formula, space group, case, experiment, method, remark, result
ordered Si₀.₅Ge₀.₅, No. 51, +2.4% biaxial strain in the (100) plane, -, DFT-PBE, -, maximum first-shell Ge–neighbour separation r_max 2.489 Å; strain perpendicular to the (100) plane -0.915 %
InGaTe2, I222, "+2% biaxial strain in the (100) plane, other dimensions held", -, DFT-PBE, -, strain energy per atom 2.780 meV per atom; average in-plane stress (σxx + σyy)/2 (tensile > 0) 0.831 GPa
gadolinia, No. 115, -, "Gd2O3 (Ia-3): volume = 15.80 Å³/atom (293 K, diffraction)", rigid-ion Morse (force field), -, volume 18 A^3/atom
SiO2, P6222, -, volume = 13.23 Å³/atom (diffraction), PET-OMAD-S (machine-learned potential), -, volume 14 A^3/atom
Sc₅InN₆, No. 10, -, -, PET-OMAD-S (machine-learned potential), -, bulk modulus K 198 GPa
zirconium disulfide, No. 141, -, "ZrS2 (P-3m1): formation enthalpy = -135.3 kcal/mol, or -1.956 eV/atom (298 K)", MACE-MPA-0 (machine-learned potential), doubtful: it includes the strain energy of another functional's geometry, formation energy from the elements -1.4 eV atom⁻¹
Ta₅Ti₂Ru₇, No. 123, +0.75% biaxial strain in the (001) plane, -, PET-OMat-S (machine-learned potential), -, strain energy per atom 1.456 meV per atom; average in-plane stress (σxx + σyy)/2 (tensile > 0) 1.952 GPa
Mn2SnTiO6, R3, -, -, MACE-MPA-0 (machine-learned potential), without LO-TO splitting, highest optical phonon frequency at Γ 679 cm-1
NiRh₂Al₅, No. 25, -, -, DFT-r2SCAN, doubtful: it includes the strain energy of another functional's geometry, formation energy from the elements -0.6 eV atom⁻¹
ordered In₀.₄Ga₀.₆P, No. 119, -, -, DFT-PBE, -, lattice constant a 4.010 Å; lattice parameter c 28.59 Å; mass density 4.288 g cm⁻³; ⟨dNN⟩ 2.448 Å
GdOBr, P4/nmm, -2% biaxial strain in the (001) plane, -, DFT-HSE06, -, net magnetic moment μ 2.3 μ_B/atom
NiAs-type rhodium monotelluride, -, -, -, MACE-MPA-0 (machine-learned potential), without LO-TO splitting, highest optical phonon frequency at Γ 156 cm-1
beryllium telluride, No. 216, -, -, SevenNet-0 (machine-learned potential), -, volume 23 A^3/atom
lithium tantalate, No. 63, -, LiTaO3 (R3c): static permittivity = 45 (single crystal), DFT-PBEsol, -, static dielectric constant ε0 8
MgLa₂TiO₆, No. 14, at 9 GPa, -, DFT-PBE, -, calculated min. direct gap 3.288 eV
lithium bismuthate, No. 148, -, LiBiO3 (Pccn): optical gap = 1.8 eV (diffuse reflectance), PBE+D3, -, calculated bandgap 1.2 eV
Mg₅ZnO₆, No. 157, +2% biaxial strain in the (10-10) plane, -, HSE06@PBE, -, calculated min. direct gap 4.665 eV
InGaPAs, No. 156, -1.6% biaxial strain in the (0001) plane, -, MACE-MPA-0 (machine-learned potential), -, lowest ω_opt(Γ) (< 0 if imaginary) 58.40 cm-1
InGaO₃, No. 155, +1% biaxial strain in the (0001) plane, unstrained InGaO3 (P63/mmc): volume = 11.42 Å³/atom (diffraction), DFT-PBEsol, -, volume 11 A^3/atom
wurtz-stannite Li₂CdSnS₄, -, +3.6% biaxial strain in the (001) plane, -, DFT (LDA), -, me* 0.23 m0
MnCoPdNi, No. 25, "+2% biaxial strain in the (010) plane, other dimensions held", -, WC, -, N(E) within ~0.2 eV of EF 0.803 states/eV per atom; average Fermi velocity 2.780 10⁵ m/s; near-EF spin polarization -50.04 %; largest single-site spin moment (m_max) 3.341 Bohr magnetons
InGaN2, P3m1, "+2% biaxial strain in the (0001) plane, other dimensions held", -, SevenNet-l3i5 (machine-learned potential), without LO-TO splitting, highest optical phonon frequency at Γ 589 cm-1
HfZrSiGeTe₈, -, "freestanding sheet, +1% uniaxial strain along a shortest lattice vector", -, DFT-PBE, -, transverse in-plane strain ε_trans -0.098 %
K₂AuInBr₆, No. 225, -, -, PET-OMAD-S (machine-learned potential), -, volume 32 A^3/atom